trigonal Hg6S2Se3Te (space group P3m1, trigonal) by PET-OMAD-S+D3(BJ) (machine-learned potential) -> volume 27.5 Å³/atom
trigonal TiNi2Al3 intermetallic (space group P-3m1, trigonal) by EAM (force field) (remark: doubtful: it relaxed to a cell whose proportions differ from the given one's by over 8%) -> volume 15.2 Å³/atom
trigonal magnesium zinc oxide (Mg2ZnO3) (space group P3m1, trigonal), (0001) plane strained biaxially by +1.6% by rigid-ion Morse (force field) -> volume 11.9 Å³/atom
cubic LaAlO3 (space group Pm-3m), -2.4% biaxial strain in the (111) plane by MACE-MPA-0 (machine-learned potential) -> volume 10.7 Å³/atom [experiment: unstrained LaAlO3 (Pm-3m): volume 11.08 Å³/atom (diffraction)]
trigonal ordered Sn0.375Ge0.375Si0.25 (space group P3m1, trigonal) by LDA -> volume 25.2 Å³/atom
tetragonal MnAu2 intermetallic (space group I4/mmm, tetragonal) by SevenNet-0 (machine-learned potential) -> volume 17.1 Å³/atom
trigonal ordered In0.5Ga0.5N (space group P3m1, trigonal), P3m1 ordering, 38% unlike pairs by GFN1-xTB (tight binding) -> volume 15.0 Å³/atom
rhombohedral cobalt nickel titanium oxide (CoNiTi2O6) (space group R3, rhombohedral) by PBEsol -> volume 9.9 Å³/atom
tetragonal cobalt nickel silicide (CoNiSi4) (space group P4/mmm, tetragonal), (001) plane strained biaxially by -1.2% by PBE -> volume 12.9 Å³/atom
AlB5N6 (space group P3m1), -1% uniaxial strain along [1-100] by GFN1-xTB (tight binding) -> volume 6.7 Å³/atom
rutile titanium dioxide, (100) plane strained biaxially by -1.5% by PBE -> volume 10.5 Å³/atom [experiment: unstrained TiO2 (P42/mnm): volume 10.40 Å³/atom (diffraction)]
FeSi-type ruthenium monosilicide (space group P213, cubic) by revPBE -> volume 13.4 Å³/atom